Computed values

Cd4SSe2Te in Cm was studied in DFT-r2SCAN, where its cell volume per atom equals 29 Å3/atom.
Within PET-MAD-S 1.6 (machine-learned potential), monoclinic Ga₂AlN₃ in Cc, no. 9 is found to have a cell volume per atom of 11 Å3/atom.
cubic Li₂PdSb in F-43m, no. 216 was studied in PET-MAD-S 1.6 (machine-learned potential), where its cell volume per atom equals 16 Å3/atom.
monoclinic ordered Ge₀.₇₅Si₀.₂₅O₂ in C2/m, no. 12 (uniaxial strain ε = -1% along [001]) was studied in DFT-r2SCAN, where its cell volume per atom equals 9 Å3/atom.
Within r2SCAN+rVV10, trigonal ordered Cd₀.₅Zn₀.₅Se in P-3m1, no. 164 is found to have a cell volume per atom of 25 Å3/atom.
Within PET-OMAD-S (machine-learned potential), monoclinic NaGaSi₂O₆ in C2/c, no. 15 is found to have a cell volume per atom of 11 Å3/atom. In the lab, it shows a volume of 10.40 Å³/atom (145 K, diffraction).
rhombohedral CdCoO₂ in R-3m, no. 166 was studied in PET-OMat-S (machine-learned potential), where its cell volume per atom equals 12 Å3/atom.
Within DFT-PBE, trigonal Nb₂CoCuSn₂ in P3m1, no. 156 (uniaxial strain ε = +1.5% along [1-100]) is found to have a cell volume per atom of 17 Å3/atom.
tetragonal YScPb in I4/mmm, no. 139 (biaxially strained by -1.5% in the (001) plane) was studied in DFT-r2SCAN, where its cell volume per atom equals 27 Å3/atom.
Within AM05, B2 MgAu in Pm-3m is found to have a cell volume per atom of 18 Å3/atom. When MgAu (Pm-3m) is measured, the volume is 17.48 Å³/atom (diffraction).
Within PBE+U, orthorhombic CsV₃F₁₀ in Pmma, no. 51 is found to have a cell volume per atom of 14 Å3/atom.
Li2TaPO6 in R-3 was studied in DFT-r2SCAN, where its cell volume per atom equals 9 Å3/atom.
Cs2LiBiCl6 in Fm-3m (at 4 GPa) was studied in SevenNet-l3i5 (machine-learned potential), where its cell volume per atom equals 27 Å3/atom.
rhombohedral PtAuIn₄ in R-3m, no. 166 (biaxially strained by +1.5% in the (0001) plane) was studied in SevenNet-l3i5 (machine-learned potential), where its cell volume per atom equals 24 Å3/atom.
cubic trihafnium tetranitride (Hf₃N₄) in Fd-3m, no. 227 was studied in MS2, where its cell volume per atom equals 13 Å3/atom. Measurements on Hf3N4 (I-43d) find a volume of 10.75 Å³/atom (diffraction).
Within GFN1-xTB (tight binding), monoclinic SnSi₂Ge₃ in Cm, no. 8 (Cm atomic arrangement) is found to have a cell volume per atom of 24 Å3/atom.
rhombohedral ZnSn₃S₄ in R-3m, no. 166 was studied in MACE-MPA-0 (machine-learned potential), where its cell volume per atom equals 23 Å3/atom.
orthorhombic LaCr₂B₆ in Immm, no. 71 was studied in SevenNet-l3i5 (machine-learned potential), where its cell volume per atom equals 10 Å3/atom.
Within BLYP, monoclinic CaZn₅O₆ in Cm, no. 8 is found to have a cell volume per atom of 14 Å3/atom.
HfSnO4 in P4/mmm was studied in DFT (LDA), where its cell volume per atom equals 11 Å3/atom.
orthorhombic ordered TaSi₀.₅Ge₀.₅ in Pmm2, no. 25 was studied in DFT-r2SCAN, where its cell volume per atom equals 16 Å3/atom.
B2 AuZn in Pm-3m was studied in DFT (LDA), where its cell volume per atom equals 15 Å3/atom. Experimentally, AuZn (Pm-3m) has a volume of 15.48 Å³/atom (diffraction).
Within DFT-PBEsol, PbGe2SiO8 in Cmmm is found to have a cell volume per atom of 10 Å3/atom.
Within GFN1-xTB (tight binding), monoclinic Si₁₁C in Pm, no. 6 (biaxially strained by +1% in the (001) plane) is found to have a cell volume per atom of 20 Å3/atom.
orthorhombic WTa₃O₈ in Pmmm, no. 47 (uniaxial strain ε = -0.8% along [100]) was studied in DFT-PBE, where its cell volume per atom equals 12 Å3/atom.
Within DFT-PBEsol, 2H-silver cobaltite in P6₃/mmc, no. 194 is found to have a cell volume per atom of 11 Å3/atom.
Within MACE-MPA-0 (machine-learned potential), rhombohedral PtZn in R-3m, no. 166 is found to have a cell volume per atom of 15 Å3/atom. As measured, PtZn (P4/mmm) has a volume of 14.40 Å³/atom (diffraction).
Within DFT-PBEsol, orthorhombic cadmium titanium oxide (CdTiO₃) in Imma, no. 74 is found to have a cell volume per atom of 11 Å3/atom. When CdTiO3 (Pna21) is measured, the volume is 11.03 Å³/atom (diffraction).
trigonal HfPtSe₃Te in P3m1, no. 156 was studied in optB88-vdW, where its cell volume per atom equals 26 Å3/atom.
Within DFT-PBEsol, trigonal ScBN₂ in P3m1, no. 156 is found to have a cell volume per atom of 10 Å3/atom.
Within r2SCAN+rVV10, MnFe6Co in I4/mmm (remark: doubtful) is found to have a cell volume per atom of 12 Å3/atom.
2H-aluminium phosphide was studied in DFT-PBE, where its cell volume per atom equals 21 Å3/atom.